Calculated properties

Calculations on a Ga_P^{×} center in Ga4Al2PAs5 (No. 146) (periodic cell with 48 atoms) with DFT-HSE06 yield a computed widest DOS gap near the Fermi level E_F of 0.839 eV, a computed energy separation between the highest filled and lowest empty states of 0.250 eV and a largest local magnetic moment (spin contribution) of 0.289 Bohr magnetons.
With DFT-PBEsol, we obtain for Nb6CoRh (No. 200) a near-Fermi-level density of states (DOS, window half-width ≈ 0.4 eV) of 0.976 states/eV per atom, a G_VRH of 90.68 GPa, an E_VRH of 238.3 GPa, a highest Γ-point phonon frequency of the simulation cell of 307.5 1/cm, a Nb3Rh–Nb3Co mixing energy (Pm-3n endmembers as reference) of 3.811 meV/atom and a Poisson's ratio from the Hill-averaged bulk and shear moduli of 0.314.
With r2SCAN+D3(BJ)+SOC, we obtain for a sheet of AcFBrI (R3m) (2 layers) a hole effective mass m_h* harmonically averaged over directions of 0.668 m_e.
With r2SCAN+SOC, we obtain for Au3Ag2In (No. 187) (remark: doubtful: it includes the strain energy of another functional's geometry) an E_f of 0.02 eV/atom.
Calculations on the (101) surface of SrGa6 (P4/nbm) (11.9 Å film) with DFT-r2SCAN (remark: doubtful: the cells may differ in a second way, such as a distortion that only some of them made, so their differences needn't come from the stated change) yield a surface energy of 0.76 J/m^2.
Calculations on a Pb_Si center in Hf2Si (No. 140) (substitution level 1/8) with DFT-r2SCAN yield a cell length a of 6.609 Å, a c-axis lattice parameter of 5.243 Å, a mean dopant-site bond length (CN = 10) of 2.872 Å and an atomic volume change ΔΩ/Ω_0 of 3.007 %.
With DFT-HSE06, we obtain for AgAlSe2 (P-4m2) a computed widest DOS gap near the Fermi level E_F of 1.799 eV and a computed energy separation between the highest filled and lowest empty states of 1.799 eV. Experimentally, AgAlSe2 (I-42d) has a band gap of 2.55 eV.
With MACE-MPA-0 (machine-learned potential), we obtain for Sc substituting for Ta in TaSi2 (P3112) (1 in 9) a substitutional energy of 0.48 eV.
Calculations on Cs4MgAs2 (No. 166) with DFT-PBEsol yield a bulk elastic modulus of 12 GPa.
With HISS, we obtain for a (101) slab of Nb2Co2In (No. 127) (d_slab = 8.4 Å) a work function of 3.78 eV.
Calculations on quadruple perovskite CaCu3Mn4O12 with DFT-r2SCAN yield a cell length a of 7.214 Å. Measurements on it find a = 7.241 Å (diffraction).
Calculations on a (100) slab of Sr2Pd2Al (No. 43) (d_slab = 10.2 Å) with DFT-r2SCAN yield an average nearest-neighbor distance ⟨d_NN⟩ of 2.733 Å, a vertical distance between the film's topmost and bottommost nuclei of 9.783 Å and a min. internuclear distance of 2.452 Å.
Calculations on Mn3Co3Si2 (R3m) with DFT-PBEsol yield a G_VRH of 114.4 GPa, an E_VRH of 296.3 GPa, a C11 of 423.2 GPa, a C12 of 164.9 GPa, a C13 of 130.4 GPa and a C33 of 465.7 GPa.
With DFT-r2SCAN, we obtain for Sc3SbSe2 (No. 15) a volume of 22.1 Å^3/atom.
Calculations on a Vac_O^{×} center (site 2 of 3) in KLaFe2O6 (No. 123) (periodic cell with 40 atoms) with HISS yield a net μ_spin per cell of 34 Bohr magnetons and a largest local magnetic moment (spin contribution) of 3.954 Bohr magnetons.
Calculations on WCo2Ni (P4/mmm) with HISS (remark: doubtful: the average over energy may be far from the value at the Fermi level itself, and can even change the other way) yield a near-Fermi-level density of states (DOS, window half-width ≈ 0.4 eV) of 0.373 states/eV per atom.
Calculations on Rh2NiInB (No. 123) with PET-OMat-S (machine-learned potential) yield a bulk elastic modulus of 180 GPa.
Calculations on a Pb_Bi center in Cs2InBiI6 (No. 148) (substitution level 1/4) with DFT-PBEsol (remark: doubtful) yield a substitutional energy of -0.34 eV.
Calculations on Na3Ca2BiO6 (Fddd) with DFT-HSE06 yield a cell length a of 6.708 Å, a lattice parameter b of 9.634 Å, a c-axis lattice parameter of 19.96 Å, a D_calc of 4.676 g cm⁻³, an average nearest-neighbor distance ⟨d_NN⟩ of 2.235 Å and a min. internuclear distance of 2.118 Å. Experiment gives it a = 6.704, b = 9.625, c = 19.947 Å (294 K, diffraction, on the paper's own axes).
With DFT-PBEsol, we obtain for a (10-10) slab of Y6FeSn2 (No. 189) (d_slab = 13.9 Å) a work function of 3.19 eV.
Calculations on Te substituting for Sb (next to 1 Mo, 1 P and 2 W) in WMoP2Sb2 (Cm) (12.5% Te) with DFT-r2SCAN yield a cell length a of 12.04 Å, a lattice parameter b of 3.293 Å, a c-axis lattice parameter of 5.448 Å, a mean dopant-site bond length (CN = 4) of 2.725 Å and an atomic volume change ΔΩ/Ω_0 of 0.323 %.
Calculations on the (10-11) surface of Nb7Mn6 (R-3m) (8.4 Å film) with DFT-r2SCAN yield a near-Fermi-level density of states (DOS, window half-width ≈ 0.2 eV) of 0.889 states/eV per atom, an electron spin polarization in an energy window around E_F of -0.75 % and a largest local magnetic moment (spin contribution) of 3.992 Bohr magnetons.
With DFT-HSE06, we obtain for a (100) slab of AgSn2Bi (No. 11) (d_slab = 7.9 Å) (remark: doubtful: it includes the strain energy of another functional's geometry) a surface energy of 0.33 J/m^2.
Calculations on a Ni_Cr center in Y2CrFe (No. 160) (substitution level 1/7) with DFT (LDA) (remark: doubtful: it includes the strain energy of another functional's geometry) yield a substitutional energy of -0.57 eV.